Calculated properties

1. thallium barium tungsten oxide (TlBa7W8O32) (I-4): B3LYP E_f -2.8 eV/atom
2. Cs3ScSe3 (C2/m): DFT (r2SCAN) K0 16 GPa
3. rubidium neodymium oxide (RbNdO2) (R-3m): DFT (r2SCAN) V/N 19 Å³ per atom [experiment: volume 18.70 Å³/atom (diffraction)]
4. strontium iron iridium oxide (Sr2FeIrO6) (P-1): DFT (r2SCAN) V/N 12 Å³ per atom
5. zirconium antimonide (Zr5Sb3) (P63/mcm): DFT (r2SCAN) surface energy of the most stable facet and termination 0.80 J m-2
6. scandium gallium telluride (Sc2GaTe) (Cmcm): DFT (PBEsol) V/N 22 Å³ per atom
7. rhodium tantalum sulfide (RhTa3S6) (P6322): r2SCAN+rVV10 net magnetic moment μ 0.0 Bohr magnetons per atom
8. CaCoOSe (P63mc): r2SCAN+rVV10 calculated band gap 1.0 eV
9. zinc indium aluminum sulfide (ZnInAlS4) (I-4): r2SCAN+rVV10 E_f -1.0 eV/atom
10. 2H-MoS2 (P63/mmc): r2SCAN's harmonic phonons fixed-lattice zero-point renormalisation (ZPR) of the bandgap using r2SCAN phonons -42 meV, band gap renormalization at room temperature (fixed lattice, r2SCAN phonons) -78 meV
11. hafnium gallium nitride (Hf3GaN) (Cmcm), (130) surface plane: DFT (r2SCAN) E_surf 1.9 J m-2
12. Ba3GeO4 (Pmn21): r2SCAN+rVV10 V/N 20 Å³ per atom
13. La8Sn5Bi (I-4), (310) surface: DFT (r2SCAN) (remark: on the first side of (310), next to La) NH3 dissociation barrier relative to the adsorbed molecule at the r2SCAN level 0.57 eV, r2SCAN dissociative adsorption energy of NH3 (adjacent fragments) -2.74 eV, DFT-r2SCAN transition-state energy for bond cleavage in NH3 -0.49 eV
14. GdHgSn2 (P4/mmm): DFT (r2SCAN) net magnetic moment μ 0.0 Bohr magnetons per atom
15. TbRuCu (Imma): r2SCAN+rVV10 E_f -0.3 eV/atom
16. copper technetium iodide (Cu2TcI6) (R-3): r2SCAN+rVV10 modulus of rigidity (G) 11 GPa, elastic modulus 27 GPa
17. copper cadmium indium sulfide (CuCd2InS4) (Pmn21): DD-r2SCANH with spin-orbit coupling calculated band gap 1.6 eV
18. wolframite-type magnesium molybdate (P2/c): hybrid DFT (HSE06) calculated band gap 4.1 eV [experiment: MgMoO4 (C2/m): band gap 4.97 eV (single crystal, optical absorption edge)]
19. Hf2Be2Tl intermetallic (P4/mbm): DFT (r2SCAN) density 11.88 g/cc, atomisation energy per atom 4.65 eV/atom, N(EF) 0.288 per eV per atom
20. zirconium niobium nitride (Zr4Nb3N8) (P-1), spin polarization neglected: DFT (r2SCAN) density 7.02 g/cc, atomisation energy per atom 6.93 eV/atom, N(EF) 0.258 per eV per atom
21. Pr2Mn3Cu9As7 (P-6): DFT (r2SCAN) modulus of rigidity (G) 45 GPa, elastic modulus 118 GPa
22. PbBiSe2F (P4/nmm): r2SCAN+rVV10 density 7.97 g/cc, energy relative to the most stable decomposition products 23 meV per atom, atomisation energy per atom 3.50 eV/atom
23. In8Sb(AsF6)7F6 (R-3), start: r²SCAN: GW (G0W0 from r2SCAN) calculated band gap 6.8 eV
24. W7Mo (R-3m): DFT (r2SCAN) (remark: 47% if the elements aren't told apart) percentage of total facet area from the dominant form in the equilibrium morphology 24 %